| formula | symmetry | system | theory | remark | volume per atom [Å³ per atom] | experiment |
|---|---|---|---|---|---|---|
| cubic K2TeBr6 | Fm-3m, no. 225 | -1% uniaxial strain along [001] | PBEsol | - | 33.2 | unstrained K2TeBr6 (Fm-3m): volume = 34.47 Å³/atom (diffraction) |
| K3VTe4 | I-43m | - | HSE06 | - | 38.7 | - |
| Mg2CdZnO4 | Pm, no. 6 | -0.8% uniaxial strain along [100] | PBEsol | - | 12.8 | - |
| MnAu2 | I4/mmm | - | HISS | - | 17.3 | - |
| NiAs-type IrSn | P63/mmc | at 3 GPa | MACE-MPA-0 (machine-learned potential) | - | 19.6 | IrSn (P63/mmc) at ambient pressure: volume = 19.05 Å³/atom (diffraction) |
| V3Te4 | C2/m, no. 12 | - | PBEsol | - | 21.1 | volume = 22.29 Å³/atom (diffraction) |
| Ti2Zr2O | P4/mmm, no. 123 | - | MACE-MPA-0 (machine-learned potential) | - | 16.7 | - |
| RuCu3Ga5 | I-4m2 | at 5 GPa | CHGNet 0.3.0 (machine-learned potential) | doubtful: it relaxed to a cell whose proportions differ from the given one's by over 8% | 15.5 | - |
| AuAs3O8 | C2/m | - | PBEsol | - | 14.6 | - |
| Cd2SiGeO6 | R-3, no. 148 | R-3 order with 0% unlike pairs | r2SCAN | - | 10.9 | - |
| orthorhombic BaSi2 | - | - | r2SCAN+SOC | - | 29.5 | volume = 29.03 Å³/atom (diffraction) |
| Ti2PdS6 | P-1, no. 2 | - | r2SCAN+D3(BJ) | - | 19.0 | - |
| MnFe2Pd2Ni7 | Pmm2, no. 25 | -3% biaxial strain in the (001) plane | PBEsol | - | 11.2 | - |
| Ba2TiSnO6 | P4/mmm, no. 123 | -0.75% uniaxial strain along [001] | rigid-ion Morse (force field) | - | 13.4 | - |
| InNaO | Pmmm, no. 47 | at 2.5 GPa | PBEsol | - | 15.8 | - |
| SrCaSCl2 | P2/m, no. 10 | - | r2SCAN+rVV10 | - | 27.5 | - |
| YLu5Ru4Ni2 | I4/mmm, no. 139 | at 3 GPa | PBEsol | - | 17.3 | - |
| RbK2Cu3P2 | R-3m, no. 166 | +2.25% uniaxial strain along [11-20] | PBEsol | - | 23.2 | - |
| BaCa2Cd | Cmcm, no. 63 | - | PBEsol | - | 38.9 | - |
| AgGaTe2 | P-4m2, no. 115 | - | MACE-MPA-0 (machine-learned potential) | - | 31.8 | AgGaTe2 (I-42d): volume = 29.51 Å³/atom (diffraction) |
| La2RhIn4Ge2 | I4/mmm, no. 139 | - | r2SCAN+D3(BJ)+SOC | - | 23.9 | - |
| CrTi2HfN4 | R3m, no. 160 | at 8 GPa | r2SCAN | - | 9.6 | - |
| La2Pt4InSn3 | P-4m2, no. 115 | - | r2SCAN | - | 22.8 | - |
| Au4Sn | I4/m, no. 87 | - | r2SCAN | - | 18.6 | - |
| NiGaSe2 | Amm2 | - | PBEsol | - | 20.6 | - |
| Al4GaP5 | I-4, no. 82 | - | PBEsol | - | 20.4 | - |
| Sn4S3Se | Pmm2, no. 25 | - | r2SCAN+rVV10 | - | 24.6 | - |
| AgCd2SbSe4 | Cm, no. 8 | - | HSE06 | - | 28.8 | - |
| HfZr3Ni2Ge2Si2 | Cm, no. 8 | -4.5% biaxial strain in the (010) plane | r2SCAN | - | 15.4 | - |
| InAl4BAs6 | Cm, no. 8 | - | r2SCAN | - | 22.2 | - |
| MoIrSi | Pnma, no. 62 | - | PET-OMat-S (machine-learned potential) | - | 14.3 | - |
| Au9In4 | P-43m, no. 215 | +3% biaxial strain in the (001) plane | PET-OMat-S (machine-learned potential) | - | 19.8 | unstrained Au9In4 (P-43m): volume = 18.34 Å³/atom (diffraction) |